First-principles data

Q: What does SevenNet-l3i5 (machine-learned potential) give for SnAu$_2$SrBa [C2]?
A: The volume per atom is 30.4 Å³/atom.

Q: What does HSE give for orthorhombic lanthanum scandate [Pnma] ((001)-plane biaxial strain: +0.8%)?
A: The computed direct band gap is 5.902 eV, the E(ε) − E(0) is 1.438 meV atom⁻¹ and the average in-plane normal stress (+ tensile, − compressive) is 2.154 GPa.
Experiment gives unstrained LaScO3 (Pnma) a band gap of 6.0 eV (onset of optical conductivity).

Task: estimate the GGA-PBEsol result for silica (SiO$_2$) [R32] (pressurized to 5 GPa).
Answer: volume per atom 14.7 Å³/atom
When SiO2 (P3121) at ambient pressure is measured, the volume is 12.62 Å³/atom (diffraction).

Task: estimate the GGA-PBEsol result for ordered SrSe$_{0.8}$Te$_{0.2}$ [Immm].
Answer: bulk modulus 43 GPa

Q: What does GGA-PBEsol give for RuPdSrGe$_2$ [I-4m2]?
A: The elastic tensor component C$_{33}$ is 119.8 GPa, the elastic tensor component C$_{44}$ is 62.75 GPa, the intraband plasma frequency ω$_p$ (isotropic average) is 3.834 eV, the Drude plasma frequency for light polarized in the basal plane is 3.470 eV, the c-axis Drude plasma frequency is 4.473 eV and the orientation-averaged ρλ product is 19.57 10⁻¹⁶ Ω m².

Task: estimate the MVS result for CuAuPtHf [I-4m2].
Answer: near-Fermi-level density of states (DOS, window half-width ≈ 0.2 eV) 0.455 states/eV per atom and avg. Fermi velocity v$_F$ 2.522 10⁵ m/s

Task: estimate the vdW-DF2 result for YCsS$_2$ [R-3m].
Answer: E$_f$ -2.26 eV/atom

Task: estimate the r²SCAN result for ordered Ga$_{0.5}$Al$_{0.5}$N [P4/mmm] (uniaxial strain ε = +3% along [100]).
Answer: unit cell dimension c 4.079 Å, density ρ 5.741 g/cm³, mean nearest-neighbour (NN) spacing 2.039 Å, shortest Ga–neighbor distance in the first coordination shell 2.039 Å, first-shell Ga bond distance (max.) 2.103 Å and average strain perpendicular to the loading direction -0.518 %

Q: What does r²SCAN give for MoAs2 [P63/mmc] (on the lattice of CrAs2)?
A: The lowest zone-center optical phonon frequency (negative if imaginary) is 51.94 cm^-1.

Q: What does HSE give for SnCrO$_2$ [P6$_3$/mmc] (remark: without LO-TO splitting)?
A: The highest Γ-point phonon frequency is 607 cm^-1.

Q: What does r²SCAN give for ordered Mg$_{0.5}$Zn$_{0.5}$S [I-42d]?
A: The density ρ is 3.035 g/cm³, the mean nearest-neighbour (NN) spacing is 2.368 Å, the unit-cell parameter a is 5.533 Å, the unit cell dimension c is 10.99 Å and the shortest interatomic distance involving Zn is 2.344 Å.

Task: estimate the SevenNet-l3i5 (machine-learned potential) result for Ti2Pt3 [C2/m].
Answer: lowest zone-center optical phonon frequency (negative if imaginary) 81.82 cm^-1

Q: What does PBEsol+SOC give for ZrAg$_3$KSe$_4$ [P-43m]?
A: The computed direct band gap is 1.668 eV.

Task: estimate the r²SCAN result for Al$_7$Ag [C2/m] (cell parameters taken from CuAl$_7$).
Answer: EPC constant λ 0.364 and electronic mean free path ℓ at 300 K 16.64 nm

Task: estimate the r²SCAN result for IrAuS$_2$ [R-3m].
Answer: E$_f$ -0.44 eV/atom

Task: estimate the r²SCAN result for FrAgCu2Te2 [C2/m].
Answer: density ρ 5.314 g/cm³, mean nearest-neighbour (NN) spacing 2.740 Å, unit-cell parameter a 10.06 Å, unit-cell edge length b 5.332 Å, unit cell dimension c 8.312 Å and ∠(a, c) of the conventional cell 90.64 deg

Q: What does GGA-PBEsol give for La3Y3Li3Mg2Al [Imm2] (on the lattice of La3Y3Zn3Mg2Al)?
A: The near-Fermi-level density of states (DOS, window half-width ≈ 0.4 eV) is 1.105 states/eV per atom.

Task: estimate the GFN1-xTB (tight binding) result for GaAl4P5 [I-4] (remark: without LO-TO splitting).
Answer: highest Γ-point phonon frequency 386 cm^-1

Q: What does HSE give for AlGaHfTi [Pmmm] (cell parameters taken from TiNbGaAl)?
A: The computed band gap is 0.00 eV.

Task: estimate the r²SCAN result for TaNb2Si2 [P4/mbm].
Answer: computed band gap 0.00 eV

Task: estimate the HSE result for W4VRu [P4/mmm].
Answer: computed band gap 0.00 eV

Q: What does vdW-DF3-opt1 give for InZnNO [Pmc2$_1$] (remark: doubtful: the gap is so narrow that the bands may be crossed or inverted)?
A: The computed band gap is 0.13 eV.

Q: What does r²SCAN give for GaBr$_2$I [C2/m]?
A: The CBM effective mass is 0.50 m₀.

Q: What does HSE give for TlCsBr$_2$ [R-3m]?
A: The computed band gap is 4.12 eV.

Task: estimate the LDA result for ordered Hg$_{0.25}$Cd$_{0.75}$O [Pmmm] (uniaxial strain ε = +3% along [010]) (remark: without LO-TO splitting).
Answer: highest Γ-point phonon frequency 415 cm^-1

Q: What does r²SCAN give for TaTi$_2$N$_3$ [Immm]?
A: The density ρ is 8.916 g/cm³, the mean nearest-neighbour (NN) spacing is 2.125 Å, the unit-cell parameter a is 3.032 Å, the unit-cell edge length b is 4.292 Å, the unit cell dimension c is 9.125 Å and the mean distance d$_{avg}$ of the 6 nearest atoms from the Ta site is 2.159 Å.

Q: What does PET-MAD-S 1.6 (machine-learned potential) give for HfSiGe$_2$O$_8$ [Cmm2]?
A: The Voigt–Reuss–Hill shear modulus is 145.6 GPa, the isotropic Young's modulus in the Voigt–Reuss–Hill (VRH) scheme is 364.9 GPa, the VRH Poisson's ratio is 0.253, the isotropic aggregate V$_P$ is 8.030 km s⁻¹, the v$_t$ (polycrystal) is 4.615 km s⁻¹ and the Debye temperature Θ$_D$ from the average sound velocity is 715.2 K.

Task: estimate the r²SCAN result for D0a Cu$_3$Ti (uniaxial strain ε = -3% along [010]).
Answer: first-shell Ti bond distance (max.) 2.640 Å and average strain perpendicular to the loading direction 1.053 %

Q: What does HSE give for Ta$_4$CSb$_2$P [P-3m1]?
A: The computed band gap is 0.00 eV.

Task: estimate the SCAN+rVV10 result for Au$_3$Rh [Pm-3m].
Answer: computed band gap 0.00 eV

Q: What does GGA-PBEsol give for YCsSTe [R3m]?
A: The volume per atom is 32.5 Å³/atom.

Task: estimate the OFR2 result for SrP$_4$ [P2$_1$/c] (remark: doubtful: it includes the strain energy of another functional's geometry).
Answer: E$_f$ -0.52 eV/atom